Computed values

PBE run on rocksalt chromium nitride (space group Fm-3m, #225) (remark: not the ground state) finished: mean atomic volume = 8.9 Å3/atom [expt.: volume 8.92 Å³/atom (diffraction)]